Calculated properties

When monoclinic Cs₂SiSe₄ in C2/m, monoclinic is calculated with r²SCAN+rVV10, the volume is 35 Å³/atom. In the lab, it shows a volume of 35.12 Å³/atom (298 K, diffraction).

When Ca2RuGe2 in C2/m is calculated with r2SCAN, the volume is 22 Å³/atom.

When Sc2TiO5 in Pnma is calculated with r2SCAN, the volume is 11 Å³/atom.

When tetragonal GaIn₃P₄ in I-42m, tetragonal is calculated with r²SCAN+rVV10, the volume is 24 Å³/atom.

We ran r²SCAN+rVV10 on Ag2HgGeTeS3 in Cm and found that its volume is 24 Å³/atom.

When monoclinic Mn₂BaSi₂O₇ in C2/c, monoclinic is calculated with r²SCAN+U, the volume is 14 Å³/atom.

We ran r2SCAN on LaNi2P2 in P4/nmm and found that its volume is 15 Å³/atom. When LaNi2P2 (I4/mmm) is measured, the volume is 15.47 Å³/atom (diffraction).

We ran r2SCAN on cubic PdMgTe in F-43m, cubic and found that its volume is 21 Å³/atom.

We ran r²SCAN+rVV10 on Ti4CN3 in R-3m and found that its volume is 10 Å³/atom.

When orthorhombic Pd₃La₂Si in Pmm2, orthorhombic is calculated with r2SCAN, the volume is 22 Å³/atom.

When Sc2AsS in I41/amd is calculated with r2SCAN, the volume is 19 Å³/atom.

We ran r²SCAN+rVV10 on tetragonal SnAlAgSe₄ in I-4, tetragonal and found that its volume is 27 Å³/atom.

We ran r2SCAN on cubic GaCoFe₂ in F-43m, cubic and found that its volume is 12 Å³/atom. Experimentally, GaCoFe2 (Fm-3m) has a volume of 11.99 Å³/atom (diffraction).

We ran r2SCAN on orthorhombic Zr₂HfN₄ in Pnma, orthorhombic and found that its volume is 12 Å³/atom.

We ran r2SCAN on monoclinic Er₂Li₂B₂SeO₁₀ in P2₁/c, monoclinic and found that its volume is 11 Å³/atom.

When rhombohedral BiNi₆Sc₁₂ in R-3, rhombohedral is calculated with r2SCAN, the volume is 20 Å³/atom.

When Cu2CdGeTe2Se2 in Fmm2 is calculated with r²SCAN+rVV10, the volume is 25 Å³/atom.

When Be2Si2AsP3 in C2 is calculated with r²SCAN+rVV10, the volume is 17 Å³/atom.

When monoclinic InSb₃Te₆ in P2₁/m, monoclinic is calculated with r²SCAN+rVV10, the volume is 34 Å³/atom.

When monoclinic W₂Sr₂N₅ in C2/m, monoclinic is calculated with HSE06, the volume is 16 Å³/atom.

When rhombohedral Ga₂Zn₃Cu₄ in R-3m, rhombohedral is calculated with r2SCAN, the volume is 14 Å³/atom.

We ran HSE06+D3 on rhombohedral SrLi₄P₂ in R-3m, rhombohedral and found that its volume is 16 Å³/atom.

We ran r²SCAN+rVV10 on monoclinic SnGa₂MgN₄ in Pc, monoclinic and found that its volume is 12 Å³/atom.

When orthorhombic GaY₆Si₂ in Immm, orthorhombic is calculated with r2SCAN, the volume is 26 Å³/atom.

When rhombohedral HgGe₂Sb₂ in R-3m, rhombohedral is calculated with r²SCAN+rVV10, the volume is 25 Å³/atom.

We ran r2SCAN on BiGaTeO6 in P312 and found that its volume is 13 Å³/atom.

We ran r2SCAN on Sr2CdAs2 in Cmc21 and found that its volume is 29 Å³/atom. Experimentally, it has a volume of 28.52 Å³/atom (150 K, diffraction).

We ran r²SCAN+rVV10 on cubic RhNa₃F₆ in Fm-3m, cubic and found that its volume is 14 Å³/atom.

We ran r²SCAN+rVV10 on monoclinic Ga₂Ag₂Te₃S in C2, monoclinic and found that its volume is 28 Å³/atom.

When CsNdNb2O7 in Pmc21 is calculated with HSEsol, the volume is 15 Å³/atom. In experiments on it, the volume is 15.13 Å³/atom (diffraction).

When rhombohedral HgBa₈N₄ in R-3m, rhombohedral is calculated with r²SCAN+rVV10, the volume is 34 Å³/atom.

We ran r2SCAN on rhombohedral HfRbTe₂ in R-3m, rhombohedral (ISPIN = 1) and found that its volume is 33 Å³/atom.